{"compound": "rock salt lead selenide(2 1 0) surface", "space_group": "Fm-3m", "system": "top layer PbSe, then PbSe, from the bulk band edges", "method": "HSE", "E_vac − E_CBM [eV]": 3.85, "experiment": "PbSe (Fm-3m): electron affinity = 4.2 eV"}
{"compound": "X1-LSO(0 0 1) surface", "system": "top layer O, then half a layer of Lu2Si2O2, O, O and O, from the bulk band edges", "method": "r²SCAN", "E_vac − E_CBM [eV]": 2.84}
{"compound": "AgNb2PS10(1 1 0) surface", "space_group": "C2/c", "system": "top layer S, then AgS3, P, Ag and S, from the bulk band edges", "method": "HSE", "E_vac − E_CBM [eV]": 3.67}
{"compound": "Ca2ZnAsN(0 0 1) surface", "space_group": "P21/m", "system": "top layer Ca, then As, from the bulk band edges", "method": "r²SCAN", "E_vac − E_CBM [eV]": 1.41}
{"compound": "rock salt cesium hydride(1 0 0) surface", "space_group": "Fm-3m", "system": "top layer CsH, then CsH, from the bulk band edges", "method": "HSE", "E_vac − E_CBM [eV]": 0.58}
{"compound": "Na2Zn(OH)4", "space_group": "P21/c", "system": "(010) surface, ending in H over Na, H (out of OH2), O, OH (out of OH2) and OH, from the bulk band edges", "method": "r²SCAN", "E_vac − E_CBM [eV]": 0.87}
{"compound": "Sr4Mn3O10(1 0 0) surface", "space_group": "Cmce", "system": "top layer half a layer of O, then 2 O and Sr4Mn3O4, from the bulk band edges", "method": "r2SCAN+U", "E_vac − E_CBM [eV]": 3.75}
{"compound": "C34H18O20Sr5(0 0 1) surface", "space_group": "P-1", "system": "top layer 2 H, then half a layer of H, 2 C and 2 C, from the bulk band edges", "method": "HSE", "E_vac − E_CBM [eV]": 1.58}
{"compound": "SnB2S4", "space_group": "P21/c", "system": "(010) surface, ending in S over B, from the bulk band edges", "method": "r²SCAN", "E_vac − E_CBM [eV]": 3.71}
{"compound": "2H-WS2", "space_group": "P63/mmc", "system": "(0001) surface, ending in S over W, from the bulk band edges", "method": "HSE", "E_vac − E_CBM [eV]": 3.81, "experiment": "WS2 (R3m): electron affinity = 3.62 eV (film, 1 layer, inverse photoemission with UPS)"}
{"compound": "SrAl2SiS6", "space_group": "C2/c", "system": "(021) surface, ending in Al over AlS4, from the bulk band edges", "method": "HSE", "E_vac − E_CBM [eV]": 3.01}
{"compound": "phosphorus pentafluoride (PF5)", "space_group": "I4/m", "system": "(1 0 0)-oriented surface, top layer half a layer of F, then F, from the bulk band edges", "method": "HSE", "E_vac − E_CBM [eV]": 2.83}
{"compound": "CaCoN(1 0 1) surface", "space_group": "P42/mmc", "system": "top layer half a layer of Co, then Ca, from the bulk band edges", "method": "HSE", "E_vac − E_CBM [eV]": 1.98}
{"compound": "GaTi2V2Se8(0 0 1) surface", "space_group": "Imm2", "system": "top layer 2 Se, then 2 Se and 2 V, from the bulk band edges", "method": "HSE", "E_vac − E_CBM [eV]": 5.25}
{"compound": "Na5MnO4(1 1 0) surface", "space_group": "Pmn21", "system": "top layer Na, then Na and O, from the bulk band edges", "method": "r2SCAN+U", "E_vac − E_CBM [eV]": 0.01}
{"compound": "Ca4BiSbO(1 0 1) surface", "space_group": "I4mm", "system": "top layer Ca, then Sb, from the bulk band edges", "method": "r2SCAN+rVV10", "E_vac − E_CBM [eV]": 2.04}
{"compound": "akimotoite (magnesium metasilicate)", "system": "(10-11)-oriented surface, top layer O, then Si, from the bulk band edges", "method": "r²SCAN", "E_vac − E_CBM [eV]": 1.90}
{"compound": "ordered GaSb0.125As0.875(1 1 0) surface", "space_group": "F-43m", "system": "top layer Ga4As4, then Ga4SbAs3, from the bulk band edges", "method": "r²SCAN", "E_vac − E_CBM [eV]": 4.42}
{"compound": "rutile-type calcium chloride(1 0 0) surface", "system": "top layer Cl, then Ca, from the bulk band edges", "method": "HSE", "E_vac − E_CBM [eV]": 1.94}
{"compound": "Ba2CuWO6(0 0 1) surface", "space_group": "I4/mmm", "system": "top layer half a layer of Ba, then O, from the bulk band edges", "method": "r²SCAN", "E_vac − E_CBM [eV]": 1.85}
{"compound": "YP5", "space_group": "P21/m", "system": "(10-1) surface, ending in 2 P over YP2, from the bulk band edges", "method": "HSE", "E_vac − E_CBM [eV]": 5.38}
{"compound": "K2SeBr6", "space_group": "P4/mnc", "system": "(100) surface, ending in half a plane of Br over half a plane of Br and K2SeBr2, from the bulk band edges", "method": "HSE", "E_vac − E_CBM [eV]": 4.61}
{"compound": "tetragonal Sr2ZnMoO6(1 0 0) surface", "system": "top layer O, then O, from the bulk band edges", "method": "r²SCAN", "E_vac − E_CBM [eV]": 3.87}
{"compound": "CrVO4-type indium phosphate(1 1 2) surface", "system": "top layer O, then O and O, from the bulk band edges", "method": "HSE", "E_vac − E_CBM [eV]": 4.71}
{"compound": "ordered Cd0.25Zn0.75Se(1 0 0) surface", "space_group": "Amm2", "system": "top layer CdZnSe2, then Zn2Se2, from the bulk band edges", "method": "HSE", "E_vac − E_CBM [eV]": 4.08}
{"compound": "chromium pentafluoride (CrF5)", "space_group": "Pbcm", "system": "(1 0 0)-oriented surface, top layer F, then F and Cr, from the bulk band edges", "method": "r2SCAN+U+rVV10", "E_vac − E_CBM [eV]": 8.21}
{"compound": "HgCdSe2", "space_group": "Pmn21", "system": "(010) surface, ending in half a plane of HgSe over CdSe, from the bulk band edges", "method": "HSE", "E_vac − E_CBM [eV]": 5.70}
{"compound": "Sr2AgAuO4(1 1 0) surface", "space_group": "C2/m", "system": "top layer half a layer of SrAg, then O, from the bulk band edges", "method": "HSE", "E_vac − E_CBM [eV]": 0.46}
{"compound": "strontium thiocyanate (Sr(SCN)2)", "space_group": "C2/c", "system": "(0 0 1)-oriented surface, top layer N, then C, from the bulk band edges", "method": "HSE", "E_vac − E_CBM [eV]": 2.53}
{"compound": "copper(II) thiocyanate (Cu(SCN)2)", "space_group": "P-1", "system": "(1 0 0)-oriented surface, top layer S, then C, from the bulk band edges", "method": "HSE", "E_vac − E_CBM [eV]": 4.83}
{"compound": "La2ScAlS6(0 1 0) surface", "space_group": "P21/c", "system": "top layer S, then S and La, from the bulk band edges", "method": "r²SCAN", "E_vac − E_CBM [eV]": 4.09}
{"compound": "MgV4O10·4H2O(0 1 0) surface", "space_group": "P-1", "system": "top layer O, then O and H, from the bulk band edges", "method": "r2SCAN+U", "E_vac − E_CBM [eV]": 4.24}